zircon-type CrYO4
functional: HSE06 hybrid DFT
calculated band gap: 2.23 eV

ThO2 (Fm-3m), on the r2SCAN structure
functional: HSE06 hybrid DFT
calculated band gap: 6.14 eV
measured: band gap 6.0 eV (fluorite)